Computed values

SiSe2 (P-3m1, No. 164), under biaxial strain of +2.25% in the (0001) plane | MACE-MPA-0+D3(BJ) (machine-learned potential) | V/N: 21.3 Å³/atom; vs experiment: unstrained SiSe2 (Ibam): volume 28.28 Å³/atom (diffraction)
PbSnMgTe3 (C2/m, No. 12), C2 ordering, 57% unlike pairs | DFT (PBEsol) (remark: doubtful: a label or description may not fit the structure that was computed) | median photon energy of the optical transitions: 2.162 eV | relative energy E_rel (reference: Imm2 ordering): -6.601 meV/atom